Simulation summary

When Cu2AgCo9 (P-1) is calculated with r2SCAN, the DOS near EF (about ±0.4 eV) is 0.802 states/eV per atom, the spin polarization around the Fermi energy is -68.30 % and the maximum local spin moment is 1.975 μB.
We ran GW (G₀W₀@r2SCAN) on CaPtO3 (P6322) and found that its computed bandgap is 4.12 eV.
We ran r2SCAN-L on palladium monotelluride (Fm-3m) and found that its DOS near EF (about ±0.2 eV) is 0.619 states/eV per atom, its mean Fermi speed is 9.369 10⁵ m/s and its relative energy vs. the P63/mmc polymorph is 57.86 meV per atom.
When C14H18Br2At2N2 (P-1) (+1.5% uniaxial strain along [100], other dimensions held) is calculated with r2SCAN (remark: doubtful), the me* is 4.16 m_0.
We ran r2SCAN-L on Sc4ZnC2Pb (P-6m2) and found that its V/N is 18.0 Å³ per atom.
When AlCu3Ni (I4mm) is calculated with SevenNet-l3i5 (machine-learned potential) (remark: without LO-TO splitting), the maximum zone-center phonon frequency (no LO-TO splitting) is 280 cm⁻¹.
We ran MACE-MPA-0 (machine-learned potential) on Cd2PbRb2Se4 (C2/m) (under 6 GPa pressure) and found that its V/N is 27.3 Å³ per atom.
We ran HSE06 on CuV3 (Cmmm) and found that its computed bandgap is 0.00 eV.
When NiBaC2O6 (R-3m) is calculated with HISS (remark: not the ground state), the maximum local spin moment is 1.810 μB.
When Ag2LiPCl6 (R3) (ε_biax = -3% in the (0001) plane) is calculated with HSE06+D3, the out-of-plane strain normal to (0001) is 4.018 %.
When Al4Zr2C5 (R-3m) (+1% uniaxial strain along [1-100]) is calculated with PBEsol, the V/N is 12.0 Å³ per atom. Experiment gives unstrained Al4Zr2C5 (R3m) a volume of 11.86 Å³/atom (diffraction).
When Mg4PdZn2 (R-3m) is calculated with r2SCAN+SOC, the DOS near EF (about ±0.2 eV) is 0.291 states/eV per atom.
We ran rev-vdW-DF2 on PdO2F5 (P1) (under 1.5 GPa pressure) (remark: doubtful) and found that its optical constant n at 589 nm is 1.770 and its 589 nm extinction coefficient is 1.585.
We ran r2SCAN+rVV10 on RhTeCl (C2/m) (applied [001]–[010] shear of +3.6%) and found that its hole conductivity effective mass (directional harmonic mean) is 1.329 m_0.
We ran PBEsol on SrBaH2Br4 (P1) (P1 site ordering, fraction of unlike pairs = 58%) and found that its heat of formation is -1.74 eV/atom.
When In3ScS6 (R-3) is calculated with HSE06, the energy relative to the ordered R3 structure is -8.467 meV per atom.